Formula; Space group; System; Method; Net moment [μB per atom]; observed
MgCo6GaC2; Fm-3m; in the ferromagnetic phase; r²SCAN; 0.56; -
OsTlBr6; R-3m; lattice parameters set to OsTlCl6 values; HSE06; 0.00; -
CmPd3; Pm-3m; +3% uniaxial strain along [110]; rVV10; 0.00; -
UAsTe; I4/mmm; -; LDA (VWN); 0.64; saturation moment per atom = 0.43 μB (magnetization)